DFT results

crystal; space group; measured; theory; calculated bandgap energy [eV]
TlSrPS4; P2_1/m, monoclinic; -; r2SCAN+rVV10; 2.54
K2NaBP2; Ibam, orthorhombic; -; DFT-HSE06; 1.47
AgI; R3m, rhombohedral; AgI (P63mc): band gap 2.8 eV; DFT-HSE06; 2.02
RbH; Cmcm, orthorhombic; RbH (Fm-3m): band gap 4.91 eV (powder, optical transmission); DFT-r2SCAN; 3.16